formula & space group & experiment & theory & mean atomic volume [Å^3/atom] \\
\hline
HfAl$_{4}$ZnN$_{6}$ & Cm, #8 & - & PBEsol & 11.3 \\
MoW$_{2}$S$_{3}$Se$_{3}$ & Cm, #8 & - & PET-OMat-S+D3(BJ) (machine-learned potential) & 18.9 \\
SnGeSe2 & Cmc21 & - & PBE & 26.5 \\
Ag & - & volume = 17.05 Å³/atom (293 K, diffraction) & SevenNet-0 (machine-learned potential) & 18.1 \\